PBEsol+U+V gives KCoO2 (I-42d, no. 122) (element: Co) a mean Hubbard parameter U from linear-response calculations of 7.17 eV, a mean linear-response V (metal–ligand) of 1.64 eV and a d character of the VBM (PBEsol+U+V) of 19 %.
In the lab, Nb2O5 (phase not stated) shows a density of 4.47 g/cm³ and a cohesive energy of 6.79 eV per atom. r2SCAN predicts that R-Nb2O5 (C2/m) has a mass density of 4.50 g cm⁻³, a ΔE vs. competing phases of 8 meV per atom and an E_coh per atom of 6.75 eV atom⁻¹.
r2SCAN predicts that SnB6O4N4 (P1, no. 1) has an E_f of -1.7 eV atom⁻¹.
r2SCAN+U predicts that CoFeGaO4 (P4_122, no. 91) has a mass density of 5.62 g cm⁻³ and a ΔE vs. competing phases of 21 meV per atom.
HSE06 predicts that NaAgF3 (Cc, no. 9) has a largest atom-resolved magnetic moment of 0.59 μ_B, a volume magnetization μ_0M of 0.00 T and an energy gain of the FM state over the most stable alternative spin configuration of -26 meV per magnetic atom.
PBEsol predicts that MgCd2Bi2 (C2/c, no. 15) has an atomic volume of 27 Å3/atom.
r2SCAN predicts that La3Mn3Fe2O12 (P1, no. 1) has an atomic volume of 12 Å3/atom.
PBE gives NiSn2 (Pa-3, no. 205) an E_f of 0.0 eV atom⁻¹.
r2SCAN+rVV10, from the elastic constants gives AgBiSnSe3 (C2/m) a longitudinal sound velocity v_l (polycrystalline average) of 3.36 km s⁻¹, a v_t (polycrystal) of 1.59 km s⁻¹ and a Debye temperature (T_D) derived from the elastic tensor of 179 K.
r2SCAN+U predicts that delafossite AgCrO2 (R-3m) has a stabilisation of the most favourable collinear or non-collinear magnetic structure with respect to FM of 4 meV per magnetic atom.
r2SCAN gives EuHfO3 (Imma, no. 74) a theoretical minimum direct energy gap of 0.33 eV.
a learned potential, on a structure that the potential relaxed and DFT didn't gives TlAl2TeBr5 (P1) a V_MLIP (MLIP-relaxed geometry, not DFT-relaxed) of 33.02 Å3/atom, an E_f (MLIP energy and geometry, not DFT-relaxed) of -1.102 eV atom⁻¹ and a ΔE_MLIP vs. competing phases (MLIP-relaxed, not DFT-relaxed) of 25 meV per atom.
r2SCAN gives ScTa4C3F (P-3m1, no. 164) a mass density of 11.67 g cm⁻³, a ΔE vs. competing phases of -24 meV per atom, an E_coh per atom of 7.91 eV atom⁻¹ and a N(E_F) of 0.19 per eV per atom.
When LaZnPO (P4/nmm) is measured, the band gap is 1.5 eV (approximate). an optimally tuned hybrid with spin-orbit coupling predicts that LaZnPO (P4/nmm, no. 129) has a theoretical bandgap energy of 1.5 eV.
Measurements on CsK2AuO2 (Pnma) find a volume of 23.91 Å³/atom (diffraction). r2SCAN predicts that CsK2AuO2 (Pnnm, no. 58) has an atomic volume of 25 Å3/atom.
r2SCAN predicts that Ti8Ge (P-62m) has a largest atom-resolved magnetic moment of 0.15 μ_B, a volume magnetization μ_0M of 0.02 T, a magnitude of the spin polarisation of the Fermi-level density of states of 15 % and an energy gain of the FM state over the most stable alternative spin configuration of 0.0 meV per magnetic atom.
r2SCAN+U gives LiMgMoF6 (Cm, no. 8) a mass density of 3.92 g cm⁻³ and a ΔE vs. competing phases of 75 meV per atom.
PET-MAD predicts that LaPt2Al3 (C2/m, no. 12) (temperature: 1600) has a mean α_L (300–1600 K) from uMLIP molecular dynamics of 12.9 10⁻⁶/K and a thermal expansion anisotropy (max − min over the cell axes) from 300 K to 1600 K in MD with a universal interatomic potential of 3.1 10⁻⁶/K.
r2SCAN predicts that Mn2RhPd (Fm-3m, no. 225) (remark: the magnetic order is undecided) has a net magnetization of 2.3 Bohr magnetons per atom.
r2SCAN predicts that RbLiY2Te4 (R-3m, no. 166) has a net magnetization of 0.0 Bohr magnetons per atom.
r2SCAN+rVV10 predicts that AgPb2BiTe4 (Cmmm) has an atomic volume of 32 Å3/atom.
r2SCAN+rVV10 gives MnSeS (F-43m, no. 216) an atomic volume of 20 Å3/atom.
HSE06 predicts that KTaS2 (P6_3/mmc, no. 194) has a theoretical minimum direct energy gap of 1.61 eV.
Experimentally, AgFeS2 (I-42d) has a volume of 20.04 Å³/atom (diffraction). r2SCAN predicts that AgFeS2 (P-4m2, no. 115) has an atomic volume of 21 Å3/atom.
a test of r2SCAN+rVV10's magnetic order (no splitting calculated) gives BaRuO3 (Cmcm, no. 63) a mean AM spin splitting at the HSE06 level of 0.000 eV.
HSE06 gives PbSO3 (Pnma) a theoretical bandgap energy of 5.0 eV.
r2SCAN+U predicts that SrCrO2 (P4/mmm, no. 123) has a mass density of 5.22 g cm⁻³.
r2SCAN predicts that La2Ir2In (P4/mbm, no. 127) has a shear elastic modulus of 30 GPa and an elastic modulus of 81 GPa.
HSE06 predicts that RhGeAs (Pmn2_1, no. 31) has a theoretical bandgap energy of 0.0 eV.
r2SCAN gives Th7Os3 (P6_3mc, no. 186) an E_f of -0.3 eV atom⁻¹.
rev-vdW-DF2 predicts that YHF2 (P6_3/mmc, no. 194) has a net magnetization of 0.0 Bohr magnetons per atom.
r2SCAN predicts that Y5FeSb3 (P63/mcm) has a mass density of 6.25 g cm⁻³, a ΔE vs. competing phases of 155 meV per atom, an E_coh per atom of 4.47 eV atom⁻¹ and a N(E_F) of 0.58 per eV per atom.